Calculated properties

We ran DFT-PBEsol on AgBiTe2 (P3m1) and found that its cell volume per atom is 32 Å³ per atom. In experiments on AgBiTe2 (P-3m1), the volume is 29.89 Å³/atom (diffraction).

We ran an optimally tuned hybrid (PBE-based, with a spin-orbit correction) on BaCd(SO4)2 (C2) and found that its computed lowest direct band gap minus fundamental band gap from the optimally tuned hybrid is 0.17 eV.

We ran r2SCAN with spin-orbit coupling on Ca2CdSnS4 (Pmm2) and found that its r2SCAN spin splitting at the valence band maximum is 12 meV, its CBM spin splitting (r2SCAN) is 0.000 meV, its αR (CBM, r2SCAN) is 0.05 eV Å and its valley splitting at the valence band maximum (r2SCAN) is 12 meV.

We ran DFT-r2SCAN on TaNiBi (Pmma) and found that its magnetic moment is 0.0 μ_B/atom.

We ran r2SCAN+rVV10 on PtTe2Br6 (P-1) and found that its magnetic moment is 0.0 μ_B/atom.

We ran DFT-r2SCAN on CoNi3 (Pnma) and found that its largest atomic magnetic moment is 2.00 Bohr magnetons, its magnetization is 1.11 T, its spin polarization ratio at the Fermi energy (absolute value) is 71 % and its energy by which FM order is favored over the best competing order is 74 meV per magnetic atom. When Co0.25Ni0.75 (alloy, fcc, Fm-3m) is measured, the saturation moment per atom is 0.876 μB (298 K). When CoNi3 (alloy, Fm-3m) is measured, the ordered moment is 1.9 μB (for Co, neutron diffuse scattering).

We ran DFT-r2SCAN on brownmillerite-type Ca2Co2O5 (Ima2) and found that its cell volume per atom is 12 Å³ per atom. When Ca2Co2O5 (Pbcm) is measured, the volume is 11.94 Å³/atom (100 K, diffraction).

When YNi2Si3 (I4/mmm) is calculated with DFT-r2SCAN, the density is 5.36 g/cc, the ΔE vs. competing phases is 40 meV per atom, the E_coh is 5.28 eV per atom and the DOS(EF) is 0.47 per eV per atom.

When Rb2IrTe2 (Immm) is calculated with DFT-r2SCAN, the ΔEf is -0.7 eV per atom.

We ran DFT-r2SCAN on VCoB2 (Amm2) (no spin) and found that its modulus of rigidity is 177 GPa and its Young's modulus is 442 GPa.

When RuVF6 (P-1) (element: V) is calculated with r2SCAN+U+V, the mean Hubbard parameter U from r2SCAN linear-response calculations is 5.77 eV and the mean linear-response V (metal–ligand, r2SCAN) is 1.51 eV.

When Lu2SnTe4 (Pnma) is calculated with r2SCAN+rVV10, the density is 7.20 g/cc, the ΔE vs. competing phases is 46 meV per atom and the E_coh is 4.38 eV per atom.

We ran r2SCAN+rVV10 on BaSrSnS4 (P21/m) and found that its density is 3.99 g/cc and its E_coh is 4.52 eV per atom.

When MnFeAlSn (I-4m2) is calculated with DFT-r2SCAN, the density is 6.99 g/cc, the E_coh is 3.70 eV per atom and the DOS(EF) is 0.353 per eV per atom.

When cotunnite PbCl2 is calculated with DFT-HSE06, the computed minimum direct band gap is 4.96 eV, the density is 5.55 g/cc and the ΔE vs. competing phases is -651 meV per atom. As measured, it has a band gap of 4.86 eV (probably a direct gap, at an unstated temperature, from optical spectra, on microcrystals embedded in NaCl) and a density of 5.8 g/cm³ (cotunnite, 298 K).

We ran DFT-r2SCAN on B3As (R3) and found that its ΔEf is 0.0 eV per atom.

When V3Re5B4 (P1) is calculated with DFT-r2SCAN, the ΔEf is -0.5 eV per atom.

When PdTa2S6 (C2/m) is calculated with DFT-r2SCAN, the density is 6.47 g/cc, the ΔE vs. competing phases is 47 meV per atom and the E_coh is 5.12 eV per atom.

We ran r2SCAN+U on CdMnO3 (Pnma) (remark: the magnetic order is undecided) and found that its magnetic moment is 0.6 μ_B/atom.

We ran DFT-HSE06 on BeAl2SiP4 (Pc) and found that its computed minimum direct band gap is 2.29 eV.

We ran HSEsol on Cu2ZnSiTe4 (I-4) and found that its magnetic moment is 0.0 μ_B/atom.

We ran DFT-r2SCAN on RbCaAs (P4/nmm) and found that its magnetic moment is 0.0 μ_B/atom.

When TiTaC2 (P4/mmm) is calculated with DFT-r2SCAN, the cell volume per atom is 11 Å³ per atom.

We ran r2SCAN+U on Sr2CrOsO6 (P4/nnc) and found that its ΔEf is -2.5 eV per atom.

When RbTlF4 (P21/c) is calculated with DFT-HSE06, the computed band gap is 4.5 eV.

When HfNbCr4 (F-43m) is calculated with DFT-r2SCAN, the density is 9.36 g/cc, the ΔE vs. competing phases is 102 meV per atom, the E_coh is 4.35 eV per atom and the DOS(EF) is 0.54 per eV per atom.

We ran DFT-r2SCAN on CuV2O6 (I4122) and found that its largest atomic magnetic moment is 0.66 Bohr magnetons, its magnetization is 0.04 T and its energy by which FM order is favored over the best competing order is 0.9 meV per magnetic atom. Measurements on CuV2O6 (triclinic, P-1) find an ordered moment of 0.7 μB (for Cu, 0 K, powder neutron diffraction with NMR extrapolation).

When LiSmS2 (R-3m) is calculated with vdW-DF-cx (remark: 4f moments left out), the magnetic moment is 0.0 μ_B/atom.

When HfF (R-3m) is calculated with r2SCAN+rVV10, the density is 10.44 g/cc, the E_coh is 6.22 eV per atom and the DOS(EF) is 0.181 per eV per atom.

We ran DFT-PBE on Fe2O2(OH)Cl·H2O (P21) and found that its largest atomic magnetic moment is 3.27 Bohr magnetons, its magnetization is 0.00 T and its energy by which FM order is favored over the best competing order is -498 meV per magnetic atom.

When Tm2Pt2In (P4/mbm) is calculated with DFT-PBE, the density is 12.98 g/cc, the ΔE vs. competing phases is 16 meV per atom and the DOS(EF) is 0.58 per eV per atom.

We ran DFT-r2SCAN on Cu2TiGa (Fm-3m) and found that its ΔEf is -0.3 eV per atom.